Calculated properties

We ran PET-OMAD-S (machine-learned potential) on spinel MgO4Ti2 ([111] axis strained uniaxially by -1.2%) and found that its volume is 10.7 Å³ per atom.
When tetragonal Ga4GeSb2Se in I-42m is calculated with r2SCAN meta-GGA, the volume is 26.3 Å³ per atom.
We ran HSE12s on tetragonal Cu3NiTa12 in I4/mmm and found that its volume is 16.5 Å³ per atom.
We ran DFT (PBEsol) on trigonal Ba2CaTe3 in P-3m1 and found that its volume is 38.1 Å³ per atom.
When triclinic C18H12N2O2 in P-1 is calculated with r²SCAN+D3(BJ), the volume is 9.4 Å³ per atom. Measurements on it find a volume of 9.83 Å³/atom (diffraction).
When Sc4AuAg2Al in R-3m is calculated with PET-OMAD-S (machine-learned potential), the volume is 19.1 Å³ per atom.
We ran PET-OMat-S (machine-learned potential) on orthorhombic B4Mo3Pt in Pmmm and found that its volume is 10.5 Å³ per atom.
When monoclinic Al3Ru7 in C2/m (at 4 GPa) is calculated with r2SCAN meta-GGA, the volume is 13.4 Å³ per atom.
When Ta4IrCu3Al4 in Amm2 (at 10 GPa) is calculated with r2SCAN meta-GGA, the volume is 14.0 Å³ per atom.
When tetragonal germanium diselenide (GeSe2) in I-42d is calculated with LAK, the volume is 29.3 Å³ per atom.
When Sc2InO in R-3m is calculated with r2SCAN meta-GGA, the volume is 16.9 Å³ per atom.
When tetragonal CaCoP2Rh in I-4m2 (at 16 GPa) is calculated with r2SCAN meta-GGA, the volume is 13.5 Å³ per atom.
When orthorhombic Co6FePd in Pmm2 is calculated with EAM (force field), the volume is 11.7 Å³ per atom.
We ran DFT-LDA on trigonal CaK2Se2 in P-3m1 and found that its volume is 29.1 Å³ per atom.
We ran PET-OMat-S (machine-learned potential) on tetragonal ordered Ta2.5Nb0.5Si2 in P4/m and found that its volume is 15.9 Å³ per atom.
We ran r2SCAN meta-GGA on monoclinic ordered CdS0.6Se0.4 in Cm and found that its volume is 26.8 Å³ per atom.
When tetragonal Al3FeIr2 in P4/mmm is calculated with MACE-MPA-0 (machine-learned potential), the volume is 13.0 Å³ per atom.
When cubic Pd2Yb in Fd-3m is calculated with DFT-LDA, the volume is 17.0 Å³ per atom.
We ran r²SCAN+D3(BJ) on C2N4O4Te3 in C2/c (-2.4% uniaxial strain along [010]) and found that its volume is 17.2 Å³ per atom.
We ran r2SCAN meta-GGA on orthorhombic ordered Ca4Mg2.5Zn0.5 in Cmmm (at 4 GPa) and found that its volume is 28.4 Å³ per atom.
We ran DFT (PBEsol) on orthorhombic CoPt4Si in Cmmm and found that its volume is 13.7 Å³ per atom.
When trigonal Hg2In2MgSr in P-3m1 is calculated with HSE06 hybrid DFT, the volume is 26.7 Å³ per atom.
When C3H3N7O3 in P-1 (-1.6% biaxial strain in the (100) plane) is calculated with r²SCAN+D3(BJ), the volume is 10.4 Å³ per atom. Experimentally, unstrained C3H3N7O3 (P-1) has a volume of 10.86 Å³/atom (150 K, diffraction).
When LaBi in Fm-3m is calculated with DFT-LDA, the volume is 34.4 Å³ per atom.
We ran DFT (PBEsol) on monoclinic AsSr in C2/m and found that its volume is 32.3 Å³ per atom.
When tetragonal RhTa4 in I4/m (under biaxial strain of +3% in the (001) plane) is calculated with DFT (PBEsol), the volume is 17.2 Å³ per atom.
We ran DFT (PBEsol) on trigonal Cs2Li4MoO6 in P-3m1 and found that its volume is 12.9 Å³ per atom.
When monoclinic Al2CoPt in P2_1 is calculated with DFT (PBEsol), the volume is 13.2 Å³ per atom.
When PdAu6Ga in I4/mmm is calculated with r²SCAN+D3(BJ)-ATM, the volume is 16.8 Å³ per atom.
We ran MACE-MPA-0 (machine-learned potential) on Mn2Fe5Ni in Imm2 and found that its volume is 10.9 Å³ per atom.
When monoclinic CdI6Mg2 in C2/m (at 2 GPa) is calculated with DFT-LDA, the volume is 30.5 Å³ per atom.
When full-Heusler Co2GaZr in Fm-3m (under biaxial strain of +2% in the (001) plane) is calculated with PET-OMat-S (machine-learned potential), the volume is 14.2 Å³ per atom.